{"formula": "Ti2InC", "sg": "P63/mmc", "xc": "DFT (r2SCAN)", "electrical resistivity due to phonon scattering at 300 K in the direction of highest conductivity (r²SCAN plus any spin-orbit coupling correction) [μΩ-cm]": 8.65}
{"formula": "Fe5Co", "sg": "P4/mmm", "xc": "DFT (r2SCAN)", "largest atom-resolved magnetic moment [μB]": 2.90, "net magnetization [T]": 2.54, "magnitude of the spin polarisation P at the Fermi energy [%]": 53, "energy of the lowest non-ferromagnetic order relative to the ferromagnetic state [meV per magnetic atom]": 250}
{"formula": "Ti4N5", "sg": "I4/m", "xc": "isotropic Eliashberg theory in PBEsol", "isotropic Migdal–Eliashberg critical temperature [K]": 4.9}
{"formula": "NaZn2AlS4", "sg": "Pmn21", "xc": "r2SCAN+rVV10", "total magnetic moment per atom [μ_B/atom]": 0.00}
{"formula": "Rh7B3", "sg": "P63mc", "xc": "DFT (r2SCAN)", "total magnetic moment per atom [μ_B/atom]": 0.00}
{"formula": "Au2MnAl (331) surface", "sg": "Fm-3m", "xc": "DFT (r2SCAN)", "E_vac − E_F [eV]": 4.61}
{"formula": "Heusler Ni2NbGa", "sg": "Fm-3m", "case": "(211) surface, no spin", "xc": "DFT (r2SCAN)", "surface energy γ [J m⁻²]": 2.13}
{"formula": "Zn3Ta2O8", "sg": "C2/c", "xc": "r2SCAN0", "calculated minimum direct band gap [eV]": 6.64, "crystal density [g/cm^3]": 7.24, "signed distance to the hull of all other phases (positive above) [meV per atom]": -4, "experiment": "band gap 4.5 eV (powder, UV-Vis diffuse reflectance)"}
{"formula": "Pr3SbTe2", "sg": "Immm", "xc": "r2SCAN+rVV10", "crystal density [g/cm^3]": 6.76, "signed distance to the hull of all other phases (positive above) [meV per atom]": -3, "total DOS at the Fermi energy [per eV per atom]": 0.48}
{"formula": "Na2Pb(BO3)2 (0001) surface", "sg": "R-3", "xc": "DFT (r2SCAN)", "ionisation energy [eV]": 4.25}
{"formula": "TiNbC2 (10-14) surface", "sg": "R-3m", "xc": "DFT (r2SCAN)", "surface energy γ [J m⁻²]": 1.61}
{"formula": "Y2FeCo2", "sg": "Immm", "case": "(001) surface", "xc": "DFT (r2SCAN)", "surface energy γ [J m⁻²]": 1.22}
{"formula": "VO2(B)", "xc": "r2SCAN+U", "negative of the reaction energy with ice [eV per molecule]": 0.05}
{"formula": "Zr5Rh2", "sg": "C2/c", "xc": "DFT (r2SCAN)", "total magnetic moment per atom [μ_B/atom]": 0.00}
{"formula": "Zr2Ir", "sg": "I4/mcm", "case": "(332) surface", "xc": "DFT (r2SCAN)", "surface energy γ [J m⁻²]": 1.94}
{"formula": "La3ZrPd12", "sg": "P4/mmm", "xc": "Meep, on r2SCAN", "wire-grid extinction ratio (ER) at λ = 248 nm [dB]": 30.9, "wire grid polarizer transmission (248 nm) [%]": 50}
{"formula": "Li4Cu2Ag3", "sg": "P-1", "xc": "DFT (r2SCAN)", "electrical resistivity of a square nanowire 8 nm wide at 300 K (r2SCAN, with any SOC correction) [μΩ-cm]": 22.0, "Drude scattering time τ at 300 K [fs]": 13.6, "r2SCAN Ziman electron-phonon resistivity at 77 K, SOC-corrected where applicable [μΩ-cm]": 1.41, "Drude plasma frequency calculated with r2SCAN [eV]": 6.44, "phonon-limited TCR at 300 K (r2SCAN, including any SOC correction) [% per K]": 0.372, "r2SCAN electrical resistivity anisotropy ratio (max/min, including any SOC correction)": 1.56}
{"formula": "Ag2SO3 (101) surface", "sg": "P21/c", "xc": "r2SCAN+rVV10", "surface energy γ [J m⁻²]": 0.53}
{"formula": "AgInGeS4", "sg": "I-4", "case": "(103) surface", "xc": "r2SCAN+rVV10", "surface energy γ [J m⁻²]": 0.61}
{"formula": "Sb2TeBr", "sg": "R-3m", "xc": "r2SCAN+rVV10", "crystal density [g/cm^3]": 5.54, "signed distance to the hull of all other phases (positive above) [meV per atom]": 29, "cohesive energy E_c [eV atom⁻¹]": 2.66}
{"formula": "RbTlTiO3", "sg": "Pnma", "case": "temperature: 300", "xc": "Boltzmann equation in r2SCAN+rVV10", "mean κ_lat at T = 300 K obtained by solving the phonon Boltzmann equation with r2SCAN force constants [W/m·K]": 1.01, "vdW-corrected r2SCAN phonon thermal conductivity κ_ph in the direction of poorest heat conduction at 300 K [W/m·K]": 0.67, "maximum-to-minimum directional phonon thermal conductivity ratio at 300 K from vdW-corrected r²SCAN": 2.42, "mean fractional phonon linewidth ⟨Γ/ω⟩ at T = 300 K from vdW-corrected r²SCAN [%]": 6.8, "fraction of the phonon thermal conductivity carried by interband tunneling at 300 K (r2SCAN BTE) [%]": 27.00}
{"formula": "Sc4Zn (001) surface", "sg": "I4/mmm", "xc": "DFT-PBEsol", "surface energy γ [J m⁻²]": 1.26}
{"formula": "Rb2Zn5As4", "sg": "Cmcm", "xc": "r2SCAN+rVV10", "shear elastic modulus [GPa]": 34, "modulus of elasticity [GPa]": 83}
{"formula": "Sr3Se2S", "sg": "Cc", "case": "temperature: 300, grain: 20", "xc": "Boltzmann equation in PBEsol", "isotropic average of κ_ph at T = 300 K from the Peierls-Boltzmann equation at the PBEsol level [W/m·K]": 2.36, "lowest directional κ_L at 300 K from the PBEsol phonon Boltzmann transport equation [W/m·K]": 2.19, "κ_L,max/κ_L,min at 300 K from the PBEsol phonon BTE": 1.13, "average fractional linewidth Γ/ω at T = 300 K from the phonon BTE with PBEsol force constants [%]": 2.05, "directionally averaged κ_L at 300 K for 20 nm grains from the PBEsol phonon BTE [W/m·K]": 1.42}